DFT results

GaIn6P7 (R3m)
functional: MACE-MPA-0 (machine-learned potential)
volume: 25.9 Å³ per atom

La2CdGe (Amm2)
functional: PBE
density of states within about 0.2 eV of the Fermi level: 1.129 states/eV per atom
mean Fermi velocity: 1.996 10⁵ m/s

TiSiO4 (Cmmm)
functional: LDA
elastic Debye temperature: 948.7 K

NiSi (F-43m), at 12 GPa
functional: PBEsol
volume: 15.0 Å³ per atom
experiment: NiSi (Pnma) at ambient pressure: volume 12.15 Å³/atom (diffraction)

FeSe (F-43m)
functional: rev-vdW-DF2
remark: not the ground state
density of states within about 0.2 eV of the Fermi level: 0.871 states/eV per atom
mean Fermi velocity: 4.057 10⁵ m/s
spin polarisation near the Fermi level: 20.37 %
largest spin moment on one atom: 0.623 μB
Drude plasma energy (mean over directions): 4.904 eV
resistivity times mean free path, ρλ (mean over directions): 10.26 10⁻¹⁶ Ω m²
experiment: FeSe (P4/nmm): plasma energy 1.36 eV (roughly, in the basal plane, from two Drude terms together, at 8 and 300 K, by infrared and optical reflectance, on a film)

Ru4PtCu4Al3 (Cm), biaxial ε∥ = -2%, (001) plane
functional: MACE-MPA-0 (machine-learned potential)
volume: 13.2 Å³ per atom

GeSn4S2Te3 (I4mm), at 1 GPa
functional: r2SCAN
volume: 28.3 Å³ per atom

In2Ga2AlP5 (C222)
functional: MS2
theoretical band gap: 1.77 eV

hexagonal Y2O2S
functional: PBEsol
volume: 16.0 Å³ per atom

MnFeCo3Ni3 (P4mm)
functional: AM05
net moment: 1.32 μB per atom

TaWAl10 (P312)
functional: EAM (force field)
shear modulus (Hill average): 18.93 GPa
Young's modulus (Hill average): 52.10 GPa
elastic constant C11: 110.0 GPa
elastic constant C12: 71.19 GPa
elastic constant C13: 41.36 GPa
elastic constant C33: 106.5 GPa

Au2Ag3Pd3 (P4mm)
functional: PBEsol
remark: doubtful
density of states within about 0.2 eV of the Fermi level: 0.395 states/eV per atom

Eu2GaAl3 (R-3m), -0.75% biaxial strain in the (0001) plane
functional: PBEsol
strain normal to the (0001) plane: 0.387 %

Ta2Se5 (P2/m)
functional: r2SCAN+rVV10
remark: doubtful: it includes the strain energy of another functional's geometry
energy relative to the Cmmm structure: -0.11 meV/atom

CuSnO2, 2D form, under an in-plane biaxial strain of +1.5%
functional: PBEsol
energy relative to the unstrained cell: 5.041 meV/atom
mean in-plane stress, positive in tension: 1.563 N/m

ZrTaSi4 (P2)
functional: r2SCAN
density: 6.902 g/cm³
mean distance to the nearest neighbour: 2.604 Å
lattice constant a: 4.881 Å
lattice constant b: 6.719 Å
lattice constant c: 8.463 Å
β of the conventional cell: 90.43 °

ZrS2, 2D form
functional: r2SCAN
electron affinity: 5.23 eV

MoSiC2 (R3m)
functional: PBE
volume: 11.7 Å³ per atom

MgZn5S6 (Cm), at 4 GPa
functional: PBE
mean electron mass: 0.20 electron masses

ordered InP0.25As0.75 (Cmm2)
functional: AM05
remark: doubtful: it includes the strain energy of another functional's geometry
energy of formation: -0.20 eV per atom

RhPd (R-3m), biaxial ε∥ = +1.5%, (0001) plane
functional: PET-MAD-S 1.6 (machine-learned potential)
energy relative to the unstrained cell: 7.943 meV/atom
mean in-plane stress, positive in tension: 5.750 GPa

Mg2LiSc3In2 (P-4m2)
functional: MACE-MPA-0 (machine-learned potential)
lowest optical phonon at the zone centre (negative if imaginary): 62.65 cm⁻¹

CdMnSe2 (P3m1)
functional: PBE
remark: not the ground state; without LO-TO splitting
top optical phonon: 200 cm⁻¹

B2 MgAg (Pm-3m)
functional: r2SCAN+rVV10
volume: 17.7 Å³ per atom
experiment: volume 17.64 Å³/atom (diffraction)

Hf2NbO6 (P-3m1), -3.6% [0001] uniaxial strain
functional: MACE-MPA-0 (machine-learned potential)
volume: 10.7 Å³ per atom

VWMo2S8 (P3m1), in the NbWMo2S8 lattice
functional: PBE+D3(BJ)
net moment: 0.07 μB per atom

LaScSi2O7 (C2)
functional: PBE0
theoretical band gap: 7.43 eV

ordered In0.75Al0.25N (R3m), +1.6% (0001) biaxial strain, out-of-plane dimension fixed
functional: PBE
energy relative to the unstrained cell: 6.866 meV/atom
mean in-plane stress, positive in tension: 4.707 GPa

TiZr2O6 (Immm)
functional: LDA
lattice constant a: 3.516 Å
lattice constant b: 4.944 Å
lattice constant c: 10.42 Å
density: 5.982 g/cm³
mean distance to the nearest neighbour: 2.099 Å
shortest distance from Ti to its first shell of neighbours: 2.073 Å

HfPtS2Se2 (Pm)
functional: PBE+D3(BJ)
remark: doubtful
static permittivity: 21.8

Ti2S3Se (P3m1), +1.5% biaxial strain in the (0001) plane
functional: rev-vdW-DF2
strain normal to the (0001) plane: -0.929 %

Ag6BiSbSe6 (R3), applied [11-20]–[1-100] shear of +3%
functional: PBE
mean distance to the nearest neighbour: 2.618 Å
shortest distance from Ag to its first shell of neighbours: 2.598 Å
longest distance from Ag to its first shell of neighbours: 3.328 Å